How well do first-principles methods describe C4H3AgN2O (P21/c)?

### Volume
| source | value | notes |
|---|---|---|
| experiment | 10.41 Å³/atom | 298 K, diffraction |
| r2SCAN+rVV10 | 9.79 Å³/atom | calculated |